Computed values

| formula | symmetry | case | method | remark | result | experiment |
|---|---|---|---|---|---|---|
| RbGaO2 | Fd-3m | -2% biaxial strain in the (001) plane | PBEsol | doubtful | lattice strain perpendicular to the (001) planes 3.375 % | - |
| Mo2PTe2 | R-3m, #166 | - | PBE+D3(BJ) | - | formation energy from the elements -0.19 eV/atom | - |
| ZrSiC2 | P63mc | - | MACE-MPA-0 (machine-learned potential) | - | C44 23.29 GPa | - |
| Sr2TiSnO6 | Fm-3m, #225 | ε_biax = +2% in the (001) plane | PBE | - | cell volume per atom 13.4 Å³ per atom | - |
| HfSe2 | P21/c | +2% biaxial strain in the (100) plane | PBE | doubtful | direction-averaged optical dielectric constant 13.13; n∞ (orientational average) 3.623 | unstrained HfSe2 (CdI2 type, P-3m1): electronic permittivity = 8.05 (in the basal plane, 298 K, infrared reflectance); unstrained HfSe2 (P-3m1): refractive index = 2.84 |
| SrZn2P2 | P-3m1, #164 | - | HSE06@PBE | - | theoretical band gap Eg 1.51 eV | band gap = 1.7 eV (powder, diffuse reflectance) |
| tetragonal CuI | - | +1% strain applied along the [110] axis | r2SCAN+rVV10 | - | cell volume per atom 26.2 Å³ per atom | unstrained CuI (F-43m): volume = 27.74 Å³/atom (diffraction) |
| In3Ga5Te3Se5 | P3m1, #156 | ε_biax = +3% in the (0001) plane | PET-OMat-S+D3(BJ) (machine-learned potential) | - | cell volume per atom 29.3 Å³ per atom | - |
| Ga4Te3Se | P3m1 | +1% uniaxial strain along [0001] | PET-OMat-S+D3(BJ) (machine-learned potential) | - | cell volume per atom 28.8 Å³ per atom | - |
| CdZn3S2Te2 | Cmm2, #35 | ε_biax = +2% in the (010) plane | HSE06@PBE | - | theoretical band gap Eg 1.52 eV | - |
| Al2PAs | P3m1 | - | LDA | - | static k value 11.0 | - |
| Pb2ZrNbO6 | P4/mmm, #123 | +3% strain applied along the [001] axis | PBEsol | - | mean density of states in a window of roughly ±0.2 eV centred on EF 0.336 states/eV per atom; total energy per atom referenced to zero strain 9.447 meV atom⁻¹; σ (uniaxial, tension positive) 7.193 GPa | - |